DFT results

non-SCC DFTB (tight binding) run on pyrite-type SiO2 (#205), 6 GPa finished: cell volume per atom = 7 Å³/atom; vs experimental value: SiO2 (P3221) at ambient pressure: volume = 12.55 Å³/atom (diffraction)